Computed values

Li2O5Pb2 in P21/m, #11 by GGA-PBE -> E_f -1.19 eV/atom
TaNbC2 in R-3m by r²SCAN -> E_f -0.67 eV/atom
bismuth sulfochloride (BiSCl) in Pnma, #62 by GGA-PBE -> E_f -0.68 eV/atom; vs measured: formation enthalpy = -208 kJ/mol (give or take 0.023, at 298 K, from decomposition pressures)
MnO4Ti in P-421m, #113 by r2SCAN+U -> E_f -2.55 eV/atom
Cr5MnS8 in I-4m2, #119 by r²SCAN -> E_f -1.04 eV/atom
LiMnPtSi in F-43m by r²SCAN -> E_f -0.63 eV/atom
Cu4NaTe3 in R3m, #160 by r²SCAN -> E_f -0.23 eV/atom
CuNi3O4 in I4/mmm, #139 by r²SCAN -> E_f -1.01 eV/atom
RhTe in P63/mmc by GGA-PBE -> E_f -0.29 eV/atom
MgO8P2Si in C2, #5, treated as non-magnetic by r²SCAN -> E_f -2.65 eV/atom
MoCrB4 in P63mc by r²SCAN -> E_f -0.38 eV/atom
LaBi2O4I in P4/mmm by HSE06+D3 -> E_f -1.98 eV/atom
La2Al3I12Br3 in R-3c by r²SCAN -> E_f -1.24 eV/atom
AlNi2Si in I4/mmm, #139 by GGA-PBE -> E_f -0.53 eV/atom
B2EuF2O3 in P31m, #157 by r²SCAN -> E_f -3.13 eV/atom
LuO8RbW2 in C2/c, #15 by HSE -> E_f -2.54 eV/atom